Calculated properties

Within r²SCAN + spin-orbit coupling, electrons in Pt5GaP (space group P4/mmm) (remark: The undoped crystal's own electrons and holes change the coefficient by 10 μV/K or more up to 10²¹ per cm³ at 300 K, up to 10²¹ at 600 K and up to 10²¹ at 900 K, and the second set's often at heavier doping and lower temperature too. Those values hang on the overlap, and on giving electrons and holes the same relaxation time. r2SCAN can close a real gap. HSE06 gives these bands no gap) is found to have a max. power factor/τ (T = 300 K) of 0.52 ×10¹⁰ W/(m K² s), a max. power factor/τ (T = 600 K) of 1.8 ×10¹⁰ W/(m K² s) and a max. power factor/τ (T = 900 K) of 3.9 ×10¹⁰ W/(m K² s). Hole transport in WCaBa$_{2}$N$_{4}$ (space group Fddd) was studied in r²SCAN + spin-orbit coupling, where its max. power factor/τ (T = 300 K) equals 9.5 ×10¹⁰ W/(m K² s), its max. power factor/τ (T = 600 K) equals 17 ×10¹⁰ W/(m K² s) and its max. power factor/τ (T = 900 K) equals 20 ×10¹⁰ W/(m K² s). CsCaCO$_{3}$F (space group P-62m) was studied in r²SCAN, where its maximum polar LO phonon wavenumber equals 1531 1/cm. In experiments on Cd2GeAs4 (Pnma), the volume is 24.12 Å³/atom (diffraction). Within r²SCAN, Cd$_{2}$GeAs$_{4}$ (space group Pnma) is found to have an average volume per atom of 24.8 Å³/atom. Within r²SCAN, 2H delafossite copper aluminum oxide (at 600 K) is found to have a cubic force at classical thermal amplitudes (% of harmonic) of 20, a 4ph percentage of the scattering rate of heat-carrying modes of 12 and a percent of lattice heat conduction due to interband phonon tunneling of 2. GdTlS$_{2}$ (space group R-3m) was studied in HSE, where its high-frequency dielectric constant ε$_{∞}$ equals 6.44, its n equals 2.54, its refractive index anisotropy (Δn) equals 0.093, its sub-gap reflectivity R equals 0.189 and its electronic contribution to the polarizability equals 16.2 Å³ per formula unit. CdYbNa$_{2}$Sb$_{2}$ (space group Pmc2$_{1}$) was studied in r²SCAN + spin-orbit coupling (remark: The undoped crystal's own electrons and holes change the coefficient by 10 μV/K or more up to 10²¹ per cm³ at 300 K, up to 10²¹ at 600 K and up to 10²¹ at 900 K, and the second set's often at heavier doping and lower temperature too. Those values, of which some even have their sign reversed, hang on the overlap, and on giving electrons and holes the same relaxation time. r2SCAN can close a real gap. HSE06 gives these bands a gap of 0.68 eV; The holes are so heavy that they may hop rather than move in bands, which the calculation assumes), where its undoped Seebeck coefficient α at 300 K (scattering rate ∝ DOS) equals -102 μV/K, its undoped Seebeck coefficient α at 600 K (scattering rate ∝ DOS) equals -80 μV/K and its undoped Seebeck coefficient α at 900 K (scattering rate ∝ DOS) equals -65 μV/K. Within r²SCAN+U, trirutile cobalt tantalate (at 600 K) is found to have a lattice contribution to the thermal conductivity of 3.3 W m⁻¹ K⁻¹, a lattice contribution to thermal conductivity in the isotopically pure limit of 3.3 W m⁻¹ K⁻¹, a lattice thermal conductivity κ$_{L}$ for 100 nm grains of 2.8 W m⁻¹ K⁻¹, a lattice thermal diffusivity α$_{L}$ of 0.98 mm²/s, a constant-volume volumetric heat capacity ρc_v of 3.33 MJ/(m³ K) and a specific-heat-weighted anharmonic phonon linewidth in percent of frequency of 7.6. MoScO$_{4}$ (space group Pbcn) (at 300 K) was studied in r²SCAN+U, where its upper cut-off frequency enclosing 50% of the integrated spectral thermal conductivity κ(ω) equals 78 1/cm and its upper cut-off frequency enclosing 90% of the integrated spectral thermal conductivity κ(ω) equals 203 1/cm. HfBiCa$_{2}$O$_{6}$ (space group R3) was studied in r²SCAN (remark: may be too low, without LO-TO splitting), where its high-frequency edge of the phonon DOS equals 677 1/cm. In the lab, GaP (F-43m) shows an electronic permittivity of 9.1 (optical dielectric constant). zinc-blende GaP (space group F-43m) was studied in r²SCAN, where its bandgap temperature coefficient dE_g/dT at 300 K equals -0.31 meV/K, its zero-point motion correction to the bandgap equals -60 meV, its vibrational correction to the energy gap at 300 K including zero-point motion equals -123 meV, its E$_{g}$(300 K) − E$_{g}$(0 K) equals -63 meV and its directionally averaged high-frequency permittivity equals 9.40. Within r²SCAN, Zn2Mo3O8 (space group P63mc) is found to have a constant-volume temperature coefficient of the bandgap at 300 K of -0.71 meV/K, a fixed-lattice el-ph contribution to ΔE$_{g}$(ZPR) of -629 meV and a constant-volume vibrational band-gap renormalisation at 300 K of -737 meV.